formula & space group & case & experiment & functional & remark & result \\
\hline
Cu$_{2}$Mg$_{2}$SiGeO$_{8}$ & Imm2 & +3.6% (100) biaxial strain & - & PBEsol & - & net moment 0.14 μB per atom \\
Mg$_{3}$Se$_{2}$Te & P3m1 & +0.75% (0001) biaxial strain & - & PBEsol & - & volume 28.6 Å³ per atom \\
scheelite-type SrMoO4 & I41/a & +3% shear strain between [001] and [110] & - & PBE & - & energy relative to the unstrained cell 1.305 meV/atom; shear stress 0.911 GPa \\
Ga3Al2Sb5 & R3m & +3% uniaxial strain along [11-20] & - & MACE-MPA-0 (machine-learned potential) & - & volume 30.2 Å³ per atom \\
WSnSe$_{4}$ & P2/m & - & - & rev-vdW-DF2 & - & volume 24.0 Å³ per atom \\
ReMoS$_{2}$Se$_{2}$ & P3m1 & - & - & r2SCAN & - & density of states within about 0.4 eV of the Fermi level 0.411 states/eV per atom \\
ordered Ge$_{0.25}$Si$_{0.75}$ & R3m & +2% (0001) biaxial strain & - & r2SCAN & - & energy relative to the unstrained cell 10.95 meV/atom; mean in-plane stress, positive in tension 4.088 GPa \\
tetragonal barium metatitanate & P4mm & +2.4% (110) biaxial strain & - & rigid-ion Morse (force field) & doubtful & energy relative to the unstrained cell 15.21 meV/atom; mean in-plane stress, positive in tension 7.618 GPa \\
bismuth(I) iodide (BiI) & F-43m & - & BiI (C2/m): formation enthalpy = -13.33 kcal/mol (298 K) & AM05 & doubtful: it includes the strain energy of another functional's geometry & energy of formation 0.46 eV per atom \\
Co$_{3}$MnLi$_{4}$O$_{8}$ & P2/m & - & - & PBE & - & largest spin moment on one atom 2.515 μB \\
AgInO & P4/mmm & - & - & PBEsol & - & volume 17.0 Å³ per atom \\
wurtzite indium monoarsenide & P6$_{3}$mc & - & InAs (F-43m): shear modulus = 29.5 GPa (isotropic average of measured elastic constants), Young's modulus = 76 GPa (polycrystal) & GFN1-xTB (tight binding) & - & shear modulus (Hill average) 14.79 GPa; Young's modulus (Hill average) 40.59 GPa; elastic constant C11 73.53 GPa; elastic constant C12 44.27 GPa; elastic constant C13 37.72 GPa; elastic constant C33 90.90 GPa \\
ZnGeS2 & R-3m & - & - & PBEsol & - & density 4.820 g/cm³; mean distance to the nearest neighbour 2.564 Å; lattice constant a 3.686 Å; lattice constant c 17.75 Å; mean distance from the S site to its 6 nearest neighbours 2.593 Å \\
lutetium nickelate (LuNiO$_{3}$) & Pnma & - & ordered moment = 1.4 μB (for Ni, the larger of two Ni sites' moments, at 2 K, by neutron diffraction, on a powder) & r2SCAN & - & largest spin moment on one atom 0.960 μB \\
lanthanum lutetium oxide (LaLuO$_{3}$) & P3m1 & - & - & PBE & - & density 8.209 g/cm³; lattice constant a 3.754 Å; lattice constant c 5.999 Å; mean distance from the Lu site to its 4 nearest neighbours 2.172 Å \\
TaTiO$_{4}$ & P-42$_{1}$m & (001)-plane biaxial strain: -2.25%, cell clamped out of plane & - & HSE06 & - & calculated band gap 1.60 eV \\
AlCoAgTi & P4mm & - & - & MACE-MPA-0 (machine-learned potential) & - & shear modulus (Hill average) 53.28 GPa; Young's modulus (Hill average) 139.8 GPa; elastic constant C11 173.9 GPa; elastic constant C12 87.55 GPa; elastic constant C13 102.4 GPa; elastic constant C33 181.8 GPa \\
CsCl-type caesium bromide & - & - & band gap = 7.3 eV (CsCl type, mostly low-temperature values) & GW (G0W0@PBE) & - & calculated smallest direct gap 6.593 eV \\
HgPb$_{2}$S$_{2}$Te & P3m1 & - & - & r2SCAN & without LO-TO splitting & top optical phonon 229 cm⁻¹ \\
ordered MoS$_{1.5}$Se$_{0.5}$ & P-3m1 & - & - & GFN1-xTB (tight binding) & doubtful: it relaxed to a cell whose proportions differ from the given one's by over 8% & mean electron mass 0.89 electron masses \\
CrSn2 & Fddd & - & - & r2SCAN & not the ground state & net moment 1.04 μB per atom \\
LuLaF$_{6}$ & P2/m & uniaxially strained by +0.8% along [010] & - & PBE & - & calculated band gap 6.47 eV \\
α-anhydrous magnesium chloride & R-3m & - & band gap = 9.2 eV & GW (G0W0@PBE) & - & calculated band gap 8.14 eV \\
fcc platinum & - & - & longitudinal speed of sound = 3.96 km/s (298 K), transverse speed of sound = 1730 m/s (293 K), Debye temperature = 240 K (fcc) & MEAM (force field) & - & longitudinal speed of sound in a polycrystal 4.185 km/s; transverse speed of sound in a polycrystal 1.753 km/s; elastic Debye temperature 239.2 K \\
TiNbC & P3m1 & - & - & SevenNet-l3i5 (machine-learned potential) & - & volume 13.8 Å³ per atom \\
PbGeSiO$_{6}$ & P2 & - & - & PBE & - & energy of formation -1.59 eV per atom \\
bismuth antimonate (BiSbO$_{4}$) & Cmmm & pressure: 4 GPa & - & PBE & - & longest distance from O to its first shell of neighbours 2.092 Å; change in volume -2.755 % \\
Sr2NbPbO6 & P4/mmm & - & - & PBEsol & - & volume 14.6 Å³ per atom \\
Ti$_{3}$WO$_{8}$ & C222 & - & - & PBEsol & doubtful: the average over energy may be far from the value at the Fermi level itself, and can even change the other way & density of states within about 0.4 eV of the Fermi level 0.507 states/eV per atom; spin polarisation near the Fermi level 35.46 % \\
berlinite AlPO4 & P3121 & +1.2% shear strain between [1-100] and [11-20] & - & PBE & - & mean electron mass 0.52 electron masses \\
Sr2CaMoO6 & Fm-3m & at 3 GPa & Sr2CaMoO6 (P21/c) at ambient pressure: volume = 13.79 Å³/atom (diffraction) & PET-OMat-S (machine-learned potential) & - & volume 14.1 Å³ per atom \\
AlRuNbTi & F-43m & pressure: 2.5 GPa & - & PBEsol & - & volume 15.2 Å³ per atom \\